Computed values

Crystal  Symmetry  System  Functional  Remark  Result  expt.
BiSbSe3  R3m, No. 160  biaxially strained by -0.5% in the (0001) plane  rVV10  -  volume 29.1 Å³/atom  -
Fe5Ni  C2/m  -  MEAM (force field)  -  G_VRH 69.94 GPa; Young's modulus (Voigt–Reuss–Hill average) 184.8 GPa; Poisson's ratio from the Hill-averaged bulk and shear moduli 0.321; polycrystalline longitudinal elastic wave velocity vl 5.765 km/s; polycrystalline shear wave velocity 2.958 km/s; elastic Debye temperature θD 434.5 K  -
rock-salt NaBr  Fm-3m  -  HSE06  -  computed band gap Eg 5.20 eV  band gap 7.4 eV
Al8Se5S3  Pm  -  PBE+D3(BJ)  -  lattice parameter along the a axis 6.335 Å; unit-cell edge length b 3.661 Å; lattice constant c 16.19 Å; density ρ 3.126 g/cm3; average nearest-neighbour interatomic distance 2.375 Å; β (conventional cell) 90.33 deg  -
Al2AsSb  R3m, No. 160  -  PET-MAD-S 1.6 (machine-learned potential)  -  lowest q = 0 optical phonon frequency ν_opt (minus sign if imaginary) 62.24 1/cm  -
Li3NbO8  I-42m, No. 121  -  PBEsol  -  C33 70.75 GPa; C44 16.43 GPa; Poisson's ratio from the Hill-averaged bulk and shear moduli 0.275; polycrystalline longitudinal elastic wave velocity vl 5.459 km/s; polycrystalline shear wave velocity 3.039 km/s; elastic Debye temperature θD 460.7 K  -
Co3Ni4Ge4  P3m1, No. 156  biaxially strained by +0.5% in the (11-20) plane  PBEsol  -  electronic density of states near the Fermi level (within about 0.4 eV) 0.843 states/eV per atom; energy relative to the unstrained structure 0.489 meV/atom; mean in-plane stress σ∥ (positive = tensile) 1.319 GPa  -
Li4CuCoO4  P2/m, No. 10  -  MACE-MPA-0 (machine-learned potential)  -  bulk modulus B0 82 GPa  -
Ni6GeSi2  P-62m, No. 189  -  MACE-MPA-0 (machine-learned potential)  without LO-TO splitting  highest-frequency Γ mode without LO–TO splitting 371 1/cm  -
Ni5Ga3Pb2  Cmcm, No. 63  -  PBE  -  volume 15.3 Å³/atom  -
ScTaO4  P-4m2  -  PBEsol  -  harmonic average of the effective mass of holes over crystal directions 1.185 m_e  -
In2GeSiO7  Cm, No. 8  uniaxial strain ε = -3% along [100]  PBEsol  -  volume 12.4 Å³/atom  -
Nb5N6  P6_3/mcm, No. 193  -  PBEsol  -  volume 10.9 Å³/atom  volume 11.02 Å³/atom (diffraction)
L12 NiAu3  -  +3% [110] uniaxial strain, lateral dimensions fixed  PBEsol  -  average nearest-neighbour interatomic distance 2.807 Å; min. Au–1NN distance 2.807 Å; maximum distance from Au to its first-shell neighbors 2.892 Å  -
CoIr3Si4  Pm, No. 6  -  MACE-MPA-0 (machine-learned potential)  without LO-TO splitting  highest-frequency Γ mode without LO–TO splitting 448 1/cm  -
Pt2RuNiSi4  Pm, No. 6  -  PBE  -  ΔEf -0.62 eV/atom  -
RhNiCuAl3  Amm2, No. 38  -  SCAN  doubtful: it includes the strain energy of another functional's geometry  ΔEf -0.82 eV/atom  -
GaSc3N4  P-43m, No. 215  -  revPBE  -  lowest q = 0 optical phonon frequency ν_opt (minus sign if imaginary) 194.6 1/cm  -
HfPtS2Te2  Pm, No. 6  biaxially strained by +2% in the (001) plane  rev-vdW-DF2  -  energy relative to the unstrained structure 3.792 meV/atom; mean in-plane stress σ∥ (positive = tensile) 1.373 GPa  -
GaIn3O6  R3, No. 146  -  SevenNet-0+D3(BJ) (machine-learned potential)  -  ΔEf -1.72 eV/atom  -
gallium bismuthide  R-3m, No. 166  -  r²SCAN+SOC  -  ΔEf 0.31 eV/atom  -
GeFCl  P4/nmm, No. 129  -  r2SCAN  -  density ρ 4.086 g/cm3; average nearest-neighbour interatomic distance 2.498 Å; lattice parameter along the a axis 3.700 Å; mean bond length between the Ge site and its 4 nearest neighbours 2.326 Å  -
LaBiAl2O6  R32, No. 155  biaxially strained by +1% in the (0001) plane  r2SCAN  -  volume 11.0 Å³/atom  -
SbInNi2O6  R3, No. 146  biaxially strained by +3% in the (0001) plane  SevenNet-l3i5 (machine-learned potential)  -  energy relative to the unstrained structure 17.80 meV/atom; mean in-plane stress σ∥ (positive = tensile) 8.164 GPa  -
AuCu3Sn4  P-6m2, No. 187  under +5.4% shear between [1-100] and [0001]  PBEsol  -  electronic density of states near the Fermi level (within about 0.4 eV) 0.343 states/eV per atom; energy relative to the unstrained structure 8.318 meV/atom; shear stress τ 2.678 GPa  -
Na2TaNbO6  R3  -  PBEsol  -  volume 12.0 Å³/atom  -
MnCoB8  P2/m, No. 10  -  SevenNet-l3i5 (machine-learned potential)  -  lowest q = 0 optical phonon frequency ν_opt (minus sign if imaginary) 141.6 1/cm  -
Ca5Ni9P7  P-6, No. 174  -  PBE  -  volume 15.5 Å³/atom  -
strontium chloride  P4_2/mnm, No. 136  -  PBEsol  -  highest Γ-point phonon frequency of the simulation cell 230.4 1/cm; ΔE (vs. Pnnm phase) 0.16 meV/atom  -
sodium yttrium bromide  Fm-3m, No. 225  -  GLLB-SC  -  computed band gap Eg 7.22 eV  -
Pd2PSb2Br  P21  -  PET-OMat-S (machine-learned potential)  -  lowest q = 0 optical phonon frequency ν_opt (minus sign if imaginary) 43.97 1/cm  -
Mg6CdZnO8  C2/m  -  vdW-DF  -  harmonic average of the effective mass of holes over crystal directions 1.125 m_e  -